Simulation summary

1. GaAlO3 (space group R3c), uniaxial [0001] strain of -3%: revPBE+D3 (remark: without LO-TO splitting) highest Γ-point phonon frequency 737 cm⁻¹
2. GeNbCSn (space group Pmm2): PET-OMat-S (machine-learned potential) (remark: doubtful: it relaxed to a cell whose proportions differ from the given one's by over 8%; without LO-TO splitting) highest Γ-point phonon frequency 582 cm⁻¹
3. VZrTiN3 (space group P3m1): PET-OMat-S (machine-learned potential) (remark: without LO-TO splitting) highest Γ-point phonon frequency 565 cm⁻¹
4. MgSnN2 (space group R3m), pressurized to 10 GPa: PET-OMAD-S (machine-learned potential) (remark: without LO-TO splitting) highest Γ-point phonon frequency 704 cm⁻¹
5. RuNiCl6, two-dimensional structure, under an in-plane biaxial strain of +1%: PBEsol (remark: without LO-TO splitting) highest Γ-point phonon frequency 329 cm⁻¹
6. ZrSi3C2Ge2 (space group P3m1): PET-MAD-S 1.6 (machine-learned potential) (remark: without LO-TO splitting) highest Γ-point phonon frequency 839 cm⁻¹
7. CuZn2O3 (space group P6_3mc): SevenNet-0 (machine-learned potential) (remark: without LO-TO splitting) highest Γ-point phonon frequency 480 cm⁻¹
8. YSc2In2N5 (space group Imm2), ε_biax = +2% in the (001) plane: LDA (remark: without LO-TO splitting) highest Γ-point phonon frequency 594 cm⁻¹
9. rutile SnO2 (space group P42/mnm): PBE+D3(BJ) (remark: without LO-TO splitting) highest Γ-point phonon frequency 712 cm⁻¹; vs experiment: highest zone-centre phonon = 773 cm⁻¹ (rutile (cassiterite), Raman)
10. HfSi5C4Ge2 (space group P3m1): SevenNet-0 (machine-learned potential) (remark: without LO-TO splitting) highest Γ-point phonon frequency 805 cm⁻¹
11. ordered PtPdGe0.5Si1.5 (space group Pm): PET-OMAD-S (machine-learned potential) (remark: without LO-TO splitting) highest Γ-point phonon frequency 382 cm⁻¹
12. PdNi4Si10 (space group Immm): PET-OMat-S (machine-learned potential) (remark: without LO-TO splitting) highest Γ-point phonon frequency 394 cm⁻¹